r2SCAN gives BaGa4Se7 in Pc an E<sub>form</sub> of -1.0 eV atom⁻¹. HSE06 gives Y<sub>2</sub>ScN<sub>3</sub> in P-3m1 an E<sub>form</sub> of -1.8 eV atom⁻¹. r2SCAN+rVV10 gives AgCd3InS5 in P1 an E<sub>form</sub> of -0.7 eV atom⁻¹. r2SCAN+rVV10 gives Hg4TeSeS2 in I-42m an E<sub>form</sub> of -0.2 eV atom⁻¹. HSE06 gives Sr<sub>3</sub>SbBO<sub>3</sub> in P6<sub>3</sub>/mmc an E<sub>form</sub> of -2.5 eV atom⁻¹. r2SCAN predicts that Y<sub>2</sub>Fe<sub>14</sub>Ga<sub>3</sub>C<sub>2</sub> in C2/m has an E<sub>form</sub> of -0.1 eV atom⁻¹. PBE0 gives Ba<sub>8</sub>Sr<sub>23</sub>CaO<sub>32</sub> in P4/mmm an E<sub>form</sub> of -2.7 eV atom⁻¹. r2SCAN predicts that Y5Ge3 in P63/mcm has an E<sub>form</sub> of -0.9 eV atom⁻¹. In experiments on it, the formation enthalpy is -719 kJ/mol (give or take 0.052, at 298 K). r2SCAN+rVV10 gives La<sub>7</sub>Bi<sub>3</sub>N<sub>2</sub> in I4/mmm an E<sub>form</sub> of -1.2 eV atom⁻¹. r2SCAN predicts that Sc23GaAl40O96 in C222 has an E<sub>form</sub> of -3.5 eV atom⁻¹. r2SCAN gives VOCl in Pmmn an E<sub>form</sub> of -2.2 eV atom⁻¹. As measured, it has a formation enthalpy of -607 kJ/mol (298 K). r2SCAN predicts that KAu<sub>3</sub>Ge in P4/nmm has an E<sub>form</sub> of -0.3 eV atom⁻¹.